Simulation summary

formula	symmetry	system	measured	functional	remark	volume per atom [A^3/atom]
HfMo2O8	P-3m1	-	-	r2SCAN+rVV10	doubtful: it relaxed to a cell whose proportions differ from the given one's by over 8%	15
Ga2MoTi2	No. 12	-	-	HSEsol	-	15
AuInTe2	No. 121	-	-	PET-MAD-S 1.6+D3(BJ) (machine-learned potential)	-	33
In3Pt2	No. 12	-	-	MACE-MPA-0 (machine-learned potential)	-	21
Pt2Si2Yb	No. 139	-	-	DFT-PBEsol	-	17
CdP2	Pna21	-1.2% biaxial strain in the (001) plane	unstrained CdP2 (Pna21): volume 23.07 Å³/atom (diffraction)	hybrid DFT (HSE06)	-	23
Ti5Mo	Cmmm	-	-	DFT-PBEsol	-	16
AlSb	No. 136	uniaxial strain ε = -1% along [110]	unstrained AlSb (F-43m): volume 28.86 Å³/atom (diffraction)	DFT (r2SCAN)	-	31
Ag5Ge	No. 12	-	-	HISS	-	18
HfNiPt2	No. 123	-	-	hybrid DFT (HSE06)	-	15
RhSn2	No. 140	-	volume 19.25 Å³/atom (diffraction)	DFT (r2SCAN)	-	20
At3CsK2	No. 164	-	-	hybrid DFT (HSE06)	-	54
PSSc2	No. 12	-	-	DFT (r2SCAN)	-	18
PbSe2Te2Zn3	No. 8	-	-	HISS	-	28
PtWZr6	No. 139	at a pressure of 1.5 GPa	-	optPBE-vdW	-	21
SnGe7	I-42m	-	-	PET-OMAD-S (machine-learned potential)	-	24
AlGa2SbTe3	No. 8	-	-	DFT (r2SCAN)	-	31
GaInO3	No. 161	-	GaInO3 (P63/mmc): volume 11.42 Å³/atom (diffraction)	DFT-PBEsol	-	11
cubic SZn	-	uniaxial strain ε = -2% along [001]	unstrained SZn (F-43m): volume 19.09 Å³/atom (diffraction)	DFT-PBEsol	-	19
Al3BP4	No. 25	-	-	hybrid DFT (HSE06)	-	18
FrInS2	C2/c	-	-	r2SCAN+rVV10	-	34
CaPdTe	No. 109	-	-	DFT-PBEsol	-	24
AlBBaF2O3	No. 176	-	volume 12.12 Å³/atom (diffraction)	DFT-PBEsol	-	12
Ga5LaRu	No. 123	-	-	DFT-PBEsol	-	19